Compound; Symmetry; System; Theory; Remark; Result; measured
TiAu4; I4/m; -; MACE-MPA-0 (machine-learned potential); without LO-TO splitting; maximum zone-center phonon frequency (no LO-TO splitting) 177 1/cm; -
Au2Nb3; I4/mmm, tetragonal; +1.2% isotropic strain within the (001) plane; PBEsol; -; min. optical phonon freq. at Γ (imag. as negative) 96.54 1/cm; -
AgBaSn3; I4mm, tetragonal; -; PET-OMat-S (machine-learned potential); -; min. optical phonon freq. at Γ (imag. as negative) 50.02 1/cm; -
BiS2Tl; R-3m, rhombohedral; at 0.5 GPa; PET-OMat-S (machine-learned potential); -; average volume per atom 27.4 Å3/atom; BiS2Tl (R-3m) at ambient pressure: volume = 26.59 Å³/atom (295 K, diffraction)